compound  symmetry  system  functional  V/N [Å3/atom]  expt.
C14H8Se2  P2_1/c  (100) biaxial strain, ε = -1%  PET-OMAD-S+D3(BJ) (machine-learned potential)  10.7  unstrained C14H8Se2 (P21/c): volume 12.07 Å³/atom (298 K, diffraction)